Calculated properties

crystal; space group; case; experimental value; theory; remark; result
ZnCdSe2; R3m, No. 160; -; -; GGA-PBEsol; -; wavenumber of the lowest-lying optical phonon at the Brillouin zone centre (negative if imaginary) 40.72 cm⁻¹
BeLiAs; P4/nmm, No. 129; -; volume 14.57 Å³/atom (diffraction); PBEsol+D3(BJ); -; V/N 13.5 Å³/atom
Cs2LiLaI6; Fm-3m; -; -; RPBE; without LO-TO splitting; top zone-centre optical mode 175 cm⁻¹
CoSbS2Te2; P-6m2, No. 187; -; -; LDA; -; electronic DOS in a window of about ±0.2 eV centered on the Fermi energy 0.568 states/eV per atom
Zr3NbC4; R-3m; +1% biaxial strain in the (0001) plane; -; PET-OMAD-S (machine-learned potential); -; V/N 12.4 Å³/atom
TiO2; Fd-3m, No. 227; +2.4% (001) biaxial strain, out-of-plane dimension fixed; unstrained TiO2 (anatase, I41/amd): hole mass 0.8 m_e (298 K); GGA-PBE; doubtful; directionally averaged hole effective mass (harmonic mean) 1.333 m₀
rutile WO2; P4_2/mnm, No. 136; -; -; GGA-PBE; -; wavenumber of the lowest-lying optical phonon at the Brillouin zone centre (negative if imaginary) 143.3 cm⁻¹
Cd2SSe; Cm; Cm order with 56% unlike pairs; -; revPBE+D3(BJ); -; energy per atom referenced to the Cm-ordered phase with 44% unlike pairs -2.343 meV per atom